Computed values

In₃BP₂As₂ (Cmm2) by r2SCAN+D4 -> hole eff. mass (directional harmonic avg.) 0.428 mₑ
Fe₂YGe₂ (I4/mmm) by HSE06 -> mean density of states in a window of roughly ±0.2 eV centred on EF 0.225 states/eV per atom, spin polarization near the Fermi level -31.74 %, highest spin magnetic moment among all atomic sites 3.115 μB
ZnCd₂MgTe₄ (P3m1) by r²SCAN -> average electron effective mass 0.13 mₑ
GaZn₃Au₄Ba₂ (P4̄m2) by mBEEF -> computed energy band gap 0.0 eV
hexagonal Gd₂O₃, (101̄0) biaxial strain, ε = +1% by optB86b-vdW+U+SOC -> highest spin magnetic moment among all atomic sites 6.801 μB, magnitude of the largest atomic orbital magnetic moment 0.008 μB
1T-PtS2 (P-3m1) by CAM-B3LYP -> computed energy band gap 3.5 eV [experiment: band gap 0.7 eV (powder, quoted from Hulliger)]
cubic CoO (Fm3̄m), (110) biaxial strain, ε = -0.8% by LDA (remark: not the ground state) -> net magnetic moment μ 1.2 μB per atom
Zn₃HgMgS₅ (Imm2) by HSE06 -> computed energy band gap 2.5 eV
As2TeSeBr2 (Pm), Pm order with 46% unlike pairs by LDA -> cell volume per atom 26 Å³/atom
TlLaS₂ (R3̄m) by MACE-MPA-0 (machine-learned potential) -> cell volume per atom 30 Å³/atom
Rh₄Co (I4/m) by HSE06 -> net magnetic moment μ 0.8 μB per atom
Zn₆HgCdTe₈ (Cm), +3% [010] uniaxial strain by PBEsol -> hole eff. mass (directional harmonic avg.) 0.186 mₑ, strain energy Es 4.139 meV per atom, uniaxial stress (tension positive) 1.527 GPa
FeGaAl (I4mm), at 8 GPa by HSE06 -> computed Eg (direct) 1.548 eV
SnS₂ (R3̄m), (101̄0) biaxial strain, ε = +0.5% by r2SCAN+D3(BJ) (remark: doubtful) -> hole eff. mass (directional harmonic avg.) 1.354 mₑ
AlAsO₄ (C222₁) by r²SCAN -> cell volume per atom 15 Å³/atom [experiment: AlAsO4 (P3121): volume 13.66 Å³/atom (diffraction)]
Al₃Au₂ (P3̄m1) by PBEsol -> cell volume per atom 18 Å³/atom